Computed values

Formula	Space group	Method	Remark	Theoretical band gap [eV]	lab value
La2Mg2Sn3	C2/m	r²SCAN	-	0.0	-
SrY12Ni6	Im-3	r²SCAN	-	0.0	-
Li2FeScO4	Imma	HSE06	-	3.1	-
HoHS	P-6m2	HSE06	4f levels left out	2.4	-
C18H20N6O6	P-1	HSE06	-	4.0	-
K4PaNp3S8	R-3m	HSE06	-	0.0	-
RbPaS3	Pm-3m	HSE06	-	2.1	-
Sb2XeF12	P2_1	HSE06	-	4.7	-
Ba2CoWO6	Fm-3m	GW (G0W0 from r²SCAN)	-	2.4	optical gap = 2.6 eV (single crystal, surface photovoltage at room temperature)
Li2HfS3	C2/m	r²SCAN	-	2.1	-
P2Se3	P2_1/c	HSE06	-	2.5	-
AgGaCr4Se8	F-43m	HSE06	-	0.5	-